Simulation summary

Zn2IrSr in R3m, No. 160 by r2SCAN → a-axis length 4.359 Å, unit-cell parameter c 16.10 Å
GaCuTi4N2 in P-6m2, No. 187 by r2SCAN → a-axis length 2.983 Å, unit-cell parameter c 13.12 Å
gittinsite (ZrCaSi2O7), Bi on the Si site (Bi_Si), substituted fraction x = 1/6 by HSE06 → a-axis length 6.922 Å, b-axis length 8.848 Å, unit-cell parameter c 4.792 Å, average of the 4 shortest interatomic distances from the doping site 2.086 Å, ΔV_atom/V_atom 4.859 %
AgBiSF2 in Cmcm, Te substituting for S, 1 in 6 by r2SCAN → a-axis length 3.877 Å, unit-cell parameter c 7.246 Å, average of the 2 shortest interatomic distances from the doping site 2.556 Å, ΔV_atom/V_atom 4.339 %
Cd2SSe in I212121, No. 24, I on the S site (I_S) (site 1 of 2), substituted fraction x = 1/8 by r2SCAN → a-axis length 6.086 Å, b-axis length 6.072 Å, unit-cell parameter c 24.29 Å, average of the 4 shortest interatomic distances from the doping site 3.008 Å, ΔV_atom/V_atom 3.687 %
Pb2CdSSe2 in I4mm by HSE06 → a-axis length 4.247 Å, unit-cell parameter c 17.69 Å, calculated density 7.461 g/cm3, mean nearest-neighbour distance 2.781 Å, shortest interatomic distance 2.634 Å
LaIr2CoAl4 in R-3m, Fe substituting for Ir, 1 in 8 by r2SCAN → a-axis length 4.156 Å, unit-cell parameter c 26.95 Å, average of the 7 shortest interatomic distances from the doping site 2.457 Å, ΔV_atom/V_atom -0.746 %
TlScCs2I6 in R-3, No. 148, Br on the I site (Br_I), substituted fraction x = 1/18 by r2SCAN → a-axis length 8.827 Å, unit-cell parameter c 20.75 Å, ⟨d_NN⟩ at the dopant site 2.622 Å, ΔV_atom/V_atom -1.366 %
AuSrSi in P-3m1, No. 164, Ba on the Sr site (Ba_Sr), substituted fraction x = 1/18 by r2SCAN → a-axis length 4.275 Å, unit-cell parameter c 9.371 Å, average of the 12 shortest interatomic distances from the doping site 3.448 Å, ΔV_atom/V_atom 0.611 %
δ-Al3Pd2, Sn on the Pd site (Sn_Pd), substituted fraction x = 1/18 by r2SCAN → a-axis length 4.254 Å, unit-cell parameter c 5.164 Å, average of the 11 shortest interatomic distances from the doping site 2.845 Å, ΔV_atom/V_atom 1.787 %
AlRh3 in P4/mbm, No. 127, Ag on the Rh site (Ag_Rh) (12-fold site), substituted fraction x = 1/24 by r2SCAN → a-axis length 5.209 Å, unit-cell parameter c 4.062 Å, average of the 12 shortest interatomic distances from the doping site 2.755 Å, ΔV_atom/V_atom 0.769 %
TlPdLa in P31m, No. 157, Ge on the Tl site (Ge_Tl), substituted fraction x = 1/9 by r2SCAN → a-axis length 7.914 Å, unit-cell parameter c 4.034 Å, average of the 12 shortest interatomic distances from the doping site 3.201 Å, ΔV_atom/V_atom -1.306 %
W2Cr2CN3 in P-6m2, B substituting for C, 1 in 4 by r2SCAN → a-axis length 2.797 Å, unit-cell parameter c 10.93 Å, average of the 6 shortest interatomic distances from the doping site 2.095 Å, ΔV_atom/V_atom 0.442 %
NbSiSb in P4/nmm by r2SCAN → a-axis length 3.655 Å, unit-cell parameter c 8.214 Å
rhombohedral Bi2Te3, Ru on the Bi site (Ru_Bi), substituted fraction x = 1/14 by r2SCAN+rVV10 → a-axis length 4.361 Å, unit-cell parameter c 31.01 Å, average of the 6 shortest interatomic distances from the doping site 2.724 Å, ΔV_atom/V_atom -3.353 %
Cu2BaSb2Se6 in P-1, No. 2 by HSE06 → a-axis length 6.116 Å, b-axis length 7.334 Å, unit-cell parameter c 8.872 Å, calculated density 4.543 g/cm3, mean nearest-neighbour distance 2.518 Å, shortest interatomic distance 2.391 Å
Co2FeW in P4/mmm, No. 123, Mn on the Fe site (Mn_Fe), substituted fraction x = 1/8 by r2SCAN → a-axis length 3.627 Å, unit-cell parameter c 3.538 Å, average of the 12 shortest interatomic distances from the doping site 2.552 Å, ΔV_atom/V_atom 3.113 %
Mg2CdZn2Te5 in I-4m2 by r2SCAN → a-axis length 4.468 Å, unit-cell parameter c 31.98 Å
Ni5Fe3 in R3m, No. 160 by PBEsol → a-axis length 2.464 Å, unit-cell parameter c 48.74 Å, calculated density 8.959 g/cm3, mean nearest-neighbour distance 2.459 Å, shortest interatomic distance 2.448 Å
AlCuTi in Amm2, No. 38, Li on the Cu site (Li_Cu) (site 2 of 3), substituted fraction x = 1/12 by r2SCAN → a-axis length 8.087 Å, b-axis length 5.065 Å, unit-cell parameter c 8.549 Å, average of the 6 shortest interatomic distances from the doping site 2.509 Å, ΔV_atom/V_atom 0.596 %
Ca2GeS4 in P21, No. 4 by HSE06 → a-axis length 6.559 Å, b-axis length 6.762 Å, unit-cell parameter c 7.698 Å
YRuSn2, (001) film, about 11 Å thick (on the ordered crystal's own axes) by PBEsol → a-axis length 4.308 Å, b-axis length 10.62 Å, mean nearest-neighbour distance 2.746 Å, out-of-plane distance between the outermost atoms 10.32 Å
ZnBaSi in P63/mmc, No. 194 by r2SCAN → a-axis length 4.350 Å, unit-cell parameter c 9.848 Å [measured: a = 4.387, c = 9.683 Å (diffraction)]
chalcopyrite GaAgTe2, Be on the Ga site (Be_Ga), substituted fraction x = 1/8 by r2SCAN → a-axis length 6.311 Å, unit-cell parameter c 12.07 Å, average of the 4 shortest interatomic distances from the doping site 2.466 Å, ΔV_atom/V_atom -1.952 %